Computed values

Compound, Space group, System, experimental value, Functional, Remark, Result
NbLi₃S₄, P4̄3m, +2.25% equibiaxial strain in (001), -, optB88-vdW, -, minimum optical phonon frequency ω_min at the Γ point (imaginary modes negative) 97.61 cm⁻¹
Si₃C₅, P4̄3m, -2.25% equibiaxial strain in (001), -, GFN1-xTB (tight binding), -, atomic volume 9.4 Å³/atom
Sn2CdZnO4, Pm, -, -, DFT-PBE, -, harmonic mean of the directional hole effective masses 1.729 m0
cubic perovskite CdKF₃, -, -, -, DFT-PBEsol, -, polycrystalline longitudinal sound velocity 4.731 km s⁻¹; polycrystalline transverse sound velocity 2.322 km s⁻¹; Debye temperature from elastic constants 302.8 K
TiO₂, P4₂/nmc, -, TiO2 (tetragonal): density 4.26 g/cm³ (colourless tetragonal form), DFT-PBEsol, -, ρ 4.574 g cm⁻³; average nearest-neighbor distance 1.886 Å; a 3.361 Å; unit-cell parameter c 5.132 Å; mean Ti-site bond distance (CN = 4) 1.886 Å
HfGeO₄, P4/nbm, -, -, DFT-PBE, doubtful, conduction-band effective mass 0.64 m0
Ta₂O₅, C2/m, "(001)-plane biaxial strain: -1.5%, cell clamped out of plane", -, optB88-vdW, -, conduction-band effective mass 0.45 m0
Hg₂As₃I, C2/c, -, -, HSE06@PBE, -, calculated bandgap 1.19 eV
LiInO2, I41/amd, +3% biaxial strain in the (001) plane, -, DFT-PBEsol, without LO-TO splitting, ω_max(Γ) 507 cm⁻¹
HfSnSe4, -, sheet, -, DFT-PBE, -, average nearest-neighbor distance 2.706 Å; geometric thickness (center to center of the outermost atoms) 3.185 Å; a 3.779 Å; lattice constant b 6.735 Å; mean Se-site bond distance (CN = 3) 2.725 Å
Sn₂GeC, P3m1, -, -, rSCAN, -, DOS within ~0.2 eV of EF 0.172 states/eV per atom
BiSnMn, Fmmm, "(010)-plane biaxial strain: -2.25%, cell clamped out of plane", -, WC, -, magnetic moment 0.96 Bohr magnetons per atom
SnSeTe, -, atomically thin sheet, -, DFT-PBEsol, without LO-TO splitting, ω_max(Γ) 217 cm⁻¹
ZrHfS₄, Cmmm, -, -, DFT-PBEsol, -, ρ 4.912 g cm⁻³; average nearest-neighbor distance 2.504 Å; a 8.553 Å; lattice constant b 8.561 Å; unit-cell parameter c 3.675 Å; d_min(Zr–any atom) 2.510 Å
tetragonal TiBaO₃, P4mm, pressurized to 5 GPa, "TiBaO3 (P4mm) at ambient pressure: highest zone-centre phonon 515 cm⁻¹ (single crystal, Raman)", DFT-PBE, without LO-TO splitting, ω_max(Γ) 524 cm⁻¹
InNiAgPd, P3m1, -, -, DFT-PBE, -, atomic volume 16.7 Å³/atom
PtBrCl, Cc, -, -, HSE06@PBE, -, calculated min. direct gap 2.611 eV
Ni₆FeMn, P4/mmm, -3.6% equibiaxial strain in (001), -, DFT-PBEsol, -, relative change in the (001) interplanar spacing 3.864 %
ReMoS₄, P6̄m2, pressurized to 2 GPa, -, rSCAN, -, magnetic moment 0.14 Bohr magnetons per atom
Os₂CsO₆, Fd3̄m, +2% uniaxial strain parallel to [001], -, DFT-PBE, -, atomic volume 15.2 Å³/atom
ZnMgNBr, R3m, -, -, PBE+D3(BJ), doubtful, harmonic mean of the directional hole effective masses 0.664 m0
scheelite-type CaMoO4, I41/a, -1% biaxial strain in the (001) plane, "unstrained CaMoO4 (I41/a): band gap 3.87 eV (powder, optical band gap)", HSE06@PBE, -, calculated bandgap 5.27 eV
Ti₂N₂FBr, -, "atomically thin sheet, +0.5% in-plane biaxial strain", -, DFT-HSE06, doubtful, E_vac − E_VBM 7.14 eV
Pd₂YB₂C, I4/mmm, -, -, DFT-PBE, -, enthalpy of formation -0.51 eV/atom